First-principles data

compound & space group & functional & cell volume per atom [Å^3/atom] & experiment \\
\hline
HgCdPCl & Pmma & r²SCAN+rVV10 & 27.4 & - \\
CaCd$_{4}$In & P6/mmm & r²SCAN & 24.2 & - \\
Au$_{2}$GeP$_{2}$ & C2/m & r²SCAN & 19.4 & - \\
Zr$_{3}$SnO$_{8}$ & I$\bar{4}$2m & HSE06 & 11.3 & - \\
CrTiVSe$_{4}$ & Cm & r²SCAN & 19.9 & - \\
CuMgO2 & Cmme & r²SCAN+U & 9.4 & - \\
clausthalite (lead selenide) & - & r²SCAN+rVV10 & 28.9 & volume 28.71 Å³/atom (diffraction) \\
LiNiSn$_{2}$ & Fm$\bar{3}$m & r²SCAN & 17.4 & - \\